{"formula": "alpha-BeO", "case": "[1-100]–[11-20] shear strain: +2.25%", "xc": "r2SCAN+D3(BJ)-ATM", "computed bandgap [eV]": 8.59, "lab value": "unstrained BeO (wurtzite, P63mc): band gap = 10.6 eV"}
{"formula": "Sc2HfZrN2O4", "sg": "C2", "xc": "DD-RSH-CAM+SOC", "computed bandgap [eV]": 4.16}
{"formula": "cubic perovskite SrSiO3", "case": "-1.6% uniaxial strain parallel to [110]", "xc": "RS-DDH", "computed bandgap [eV]": 5.50}
{"formula": "InAlAsP", "sg": "P-4m2", "xc": "M08-HX", "computed bandgap [eV]": 3.67}
{"formula": "Mg3Ir2Cu", "sg": "Cmmm", "xc": "hybrid DFT (HSE06)", "computed bandgap [eV]": 0.00}
{"formula": "Ba4P2O", "sg": "Cmce", "case": "-0.5% biaxial strain in the (001) plane", "xc": "DFT (r2SCAN)", "computed bandgap [eV]": 1.29}
{"formula": "Zn6TiO8", "sg": "Fm-3m", "xc": "HISS", "computed bandgap [eV]": 4.34}
{"formula": "N2IBrCl2", "sg": "P-1", "xc": "DD-RSH-CAM", "computed bandgap [eV]": 3.80}
{"formula": "BaAuGe3", "sg": "I4mm", "case": "on the lattice of BaIrGe3", "xc": "vdW-DF-C09", "computed bandgap [eV]": 0.00}
{"formula": "TiHfNbIr", "sg": "F-43m", "xc": "TASK", "computed bandgap [eV]": 0.00}
{"formula": "Sn2PbSi", "sg": "P-6m2", "case": "-2% uniaxial strain parallel to [0001]", "xc": "DFT (LDA)", "computed bandgap [eV]": 0.00}
{"formula": "LuTaN2", "sg": "P63/mmc", "xc": "rev-vdW-DF2", "computed bandgap [eV]": 0.00}
{"formula": "ordered Al0.75In0.25N", "sg": "P-43m", "xc": "DFT (PBEsol)", "computed bandgap [eV]": 2.47}
{"formula": "In5Al2P4As3", "sg": "R3m", "xc": "DFT (r2SCAN)", "computed bandgap [eV]": 0.97}
{"formula": "ZrAgAu4", "sg": "F-43m", "xc": "hybrid DFT (HSE06)", "computed bandgap [eV]": 0.00}
{"formula": "B3PAsSb", "sg": "P3m1", "xc": "sX-LDA", "computed bandgap [eV]": 0.74}
{"formula": "Sc3Co6In2Ga", "sg": "C2/m", "xc": "DFT (r2SCAN)", "computed bandgap [eV]": 0.00}
{"formula": "Zr2CO", "sg": "R3m", "case": "with the lattice vectors of Ti2CO", "xc": "hybrid DFT (HSE06)", "computed bandgap [eV]": 0.00}
{"formula": "ScZrZn4Ga2", "sg": "P-6m2", "xc": "HSEsol", "computed bandgap [eV]": 0.00}
{"formula": "Sr2NiCuAs2", "sg": "P-6m2", "case": "with the lattice vectors of Sr2NiCuP2", "xc": "DFT (r2SCAN)", "computed bandgap [eV]": 0.00}
{"formula": "Cd2PbHgSTe3", "sg": "Pm", "xc": "evGW0@r2SCAN", "computed bandgap [eV]": 1.00}
{"formula": "Sr3Ti2ZrO9", "sg": "P-3m1", "xc": "GW (G0W0@HSE06)", "computed bandgap [eV]": 4.23}
{"formula": "Ti4AuCu", "sg": "P4/mmm", "case": "with the lattice vectors of Ti4NiCu", "xc": "DFT (PBEsol)", "computed bandgap [eV]": 0.00}
{"formula": "BeTe", "sg": "F-43m", "case": "-1.5% uniaxial strain along [110]", "xc": "DFT (PBEsol)", "computed bandgap [eV]": 1.69, "lab value": "unstrained BeTe (F-43m): band gap = 2.8 eV"}
{"formula": "AgAl3P2Te2", "sg": "P-4m2", "xc": "MGGAC", "computed bandgap [eV]": 1.20}
{"formula": "CaSbN", "sg": "P21/m", "xc": "r2SCAN+D3(BJ)-ATM", "computed bandgap [eV]": 0.00}
{"formula": "RbCdAlBr6", "sg": "P312", "xc": "DD-RSH-CAM", "computed bandgap [eV]": 6.25}
{"formula": "CaHgI2", "sg": "R-3m", "xc": "hybrid DFT (HSE06)", "computed bandgap [eV]": 4.06}
{"formula": "1T-SnSe2", "sg": "P-3m1", "case": "+0.75% uniaxial strain parallel to [1-100]", "xc": "QSGW", "computed bandgap [eV]": 1.51, "lab value": "unstrained SnSe2 (P-3m1): band gap = 1.03 eV"}
{"formula": "SrAgZnSi2", "sg": "I-4m2", "xc": "OFR2", "computed bandgap [eV]": 0.00}
{"formula": "Ta2NbVS8", "sg": "Pmm2", "xc": "HSE06+D3(BJ)", "remark": "doubtful: the cell isn't fully relaxed", "computed bandgap [eV]": 0.00}
{"formula": "ordered RuGe0.5Si0.5", "sg": "Fm-3m", "xc": "SCAN+rVV10", "computed bandgap [eV]": 0.00, "lab value": "RuGe0.5Si0.5 (alloy, P213): band gap = 0.2 eV (electrical transport)"}